Simulation summary

Calculations on Pb<sub>2</sub>HfGeN<sub>4</sub> (space group Cm, no. 8) (+3% axial strain along [100] at fixed cross-section) with HSE06@PBE yield a calculated energy gap of 2.62 eV.
Calculations on ScPb<sub>2</sub>TaO<sub>6</sub> (space group Amm2, no. 38) with DFT-PBEsol yield a volume per atom of 13.6 Å^3/atom.
Calculations on In2GaAlO6 (space group P-6m2) with WC yield a conduction-band effective mass of 0.22 mₑ.
Calculations on ZrSSe (space group P63mc) with DFT (LDA) (remark: doubtful) yield a D(E) averaged from about 0.2 eV below to about 0.2 eV above E<sub>F</sub> of 0.216 states/eV per atom.
Calculations on MoNbN<sub>2</sub> (space group I4<sub>1</sub>/amd, no. 141) with PW91 (remark: doubtful: it includes the strain energy of another functional's geometry) yield an E<sub>f</sub> of -0.55 eV atom⁻¹.
Calculations on Ge<sub>2</sub>N<sub>2</sub>O (space group Cmc2<sub>1</sub>, no. 36) (under biaxial strain of +0.8% in the (001) plane) with DFT-PBEsol yield a strain-induced change in total energy of 0.864 meV atom⁻¹ and a mean in-plane stress (negative in compression) of 1.561 GPa.
As measured, SiO2 (P41212) at ambient pressure has a volume of 14.11 Å³/atom (10 K, diffraction). With non-SCC DFTB (tight binding), we obtain for alpha-cristobalite SiO2 (space group P43212) (at 10 GPa) (remark: doubtful: it relaxed to a cell whose proportions differ from the given one's by over 8%) a volume per atom of 9.7 Å^3/atom.
Calculations on Ba2ScTaS6 (space group R-3) with DFT-PBE yield a calculated density of 4.735 g/cm3, a mean distance to the closest neighbouring atom of 2.605 Å, a unit-cell edge length a of 7.058 Å, a cell length c of 16.90 Å and a mean distance between the scandium site and the 6 closest atoms of 2.555 Å.
With DFT-PBEsol, we obtain for CsGaRe<sub>2</sub>O<sub>6</sub> (space group P4/mmm, no. 123) (under biaxial strain of -3% in the (001) plane) a net magnetic moment μ of 0.06 μ_B/atom.
Calculations on AgBiO<sub>2</sub> (space group R-3m, no. 166) (under biaxial strain of +0.5% in the (0001) plane) with DFT-PBE yield a conduction-band effective mass of 0.45 mₑ.
With DFT-PBEsol, we obtain for Cr<sub>3</sub>Nb<sub>2</sub>WN<sub>6</sub> (space group Cmmm, no. 65) an E<sub>f</sub> of -0.68 eV atom⁻¹.
Calculations on ScInO<sub>3</sub> (space group R-3, no. 148) with MACE-MPA-0 (machine-learned potential) yield a volume per atom of 12.6 Å^3/atom.
Calculations on Cs<sub>2</sub>SnF<sub>6</sub> (space group Fm-3m, no. 225) with PET-MAD-S 1.6+D3(BJ) (machine-learned potential) yield a lowest q = 0 optical phonon frequency ν<sub>opt</sub> (minus sign if imaginary) of 71.34 cm⁻¹.
Calculations on Cd<sub>4</sub>Zn<sub>4</sub>S<sub>7</sub>Se (space group P3m1, no. 156) with PET-OMat-S (machine-learned potential) yield a volume per atom of 23.6 Å^3/atom.
Calculations on Si5C7 (space group Cm) (+1% biaxial strain in the (010) plane) with DFT-r2SCAN yield a volume per atom of 10.7 Å^3/atom.
Calculations on HfZr<sub>4</sub>NbN<sub>6</sub> (space group Cm, no. 8) with PET-MAD-S 1.6 (machine-learned potential) yield a volume per atom of 11.9 Å^3/atom.
Calculations on InGa<sub>4</sub>AlSb<sub>6</sub> (space group P3m1, no. 156) with SevenNet-l3i5 (machine-learned potential) yield a bulk modulus K of 33 GPa.
With DFT-PBE, we obtain for Mg<sub>3</sub>Cd<sub>3</sub>Mn<sub>2</sub>O<sub>8</sub> (space group Pmm2, no. 25) (remark: not the ground state) a D(E) averaged from about 0.4 eV below to about 0.4 eV above E<sub>F</sub> of 0.082 states/eV per atom, a spin polarization around the Fermi energy of 56.20 % and a largest single-site spin moment (m<sub>max</sub>) of 4.431 μ_B.
In the lab, unstrained SnS (orthorhombic distorted rocksalt) shows a band gap of 1.1 eV. Calculations on β-SnS (space group Cmcm, no. 63) (+1.2% uniaxial strain parallel to [001]) with DFT (LDA) yield a calculated energy gap of 0.30 eV.
With r²SCAN+D3(BJ), we obtain for Ge<sub>2</sub>O<sub>3</sub>H<sub>2</sub> (space group R-3, no. 148) a conduction-band effective mass of 0.87 mₑ.
Calculations on FeCoO<sub>2</sub> (space group P2/m, no. 10) (under biaxial strain of -1.5% in the (100) plane) with DFT-PBEsol yield a longest Co–neighbour distance in the first coordination sphere of 2.097 Å and a lattice strain Δd/d<sub>0</sub> of the (100) planes of 1.583 %.
With DFT-PBEsol, we obtain for Mn<sub>3</sub>Co<sub>6</sub>Ga<sub>2</sub>Si (space group I4/mmm, no. 139) (+1% biaxial strain parallel to (001), zero out-of-plane strain) a mean distance to the closest neighbouring atom of 2.428 Å, a shortest Ga–X distance (X in the first shell) of 2.453 Å and a longest Ga–neighbour distance in the first coordination sphere of 2.474 Å.
With DFT-PBE, we obtain for Ag<sub>3</sub>Bi<sub>2</sub>SbS<sub>6</sub> (space group P-3m1, no. 164) a volume per atom of 22.2 Å^3/atom.
In the lab, unstrained TiO2 (anatase, I41/amd) shows a hole mass of 0.8 m_e (298 K). With GFN1-xTB (tight binding), we obtain for anatase TiO2 (space group I41/amd) (-2% biaxial strain in the (110) plane) (remark: doubtful) a harmonic mean of the directional hole effective masses of 1.415 mₑ.
With DFT-PBE, we obtain for LiBaP (space group P-62m, no. 189) a calculated smallest direct gap of 0.773 eV.
Calculations on MnFe2Co4Ni5 (space group Pmm2) (+0.8% biaxial strain in the (001) plane) with MACE-MPA-0 (machine-learned potential) yield a volume per atom of 11.3 Å^3/atom.
With DFT-r2SCAN, we obtain for Al<sub>3</sub>As<sub>2</sub>Sb (space group I-4m2, no. 119) (Imm2 ordered phase) a volume per atom of 25.0 Å^3/atom.
Calculations on a 2D sheet of MoNbTe<sub>4</sub> (constrained to the MoReTe<sub>4</sub> lattice) with DFT-PBEsol yield an E<sub>vac</sub> − E<sub>F</sub> of 4.85 eV.
Calculations on LuTiNbAl (space group Pmm2, no. 25) with DFT-PBE yield a volume per atom of 19.7 Å^3/atom.
Calculations on AlGaZnO<sub>4</sub> (space group R3m, no. 160) (+3% uniaxial strain parallel to [11-20]) with PBE+D3(BJ) (remark: doubtful) yield a harmonic mean of the directional hole effective masses of 1.202 mₑ.
With DFT-PBEsol, we obtain for Hf2Zr3Ti3Si8 (space group Pmm2) (at 9 GPa) a volume per atom of 15.2 Å^3/atom.
With DFT-PBE, we obtain for ScInGa2Se6 (space group R3) a calculated energy gap of 0.59 eV.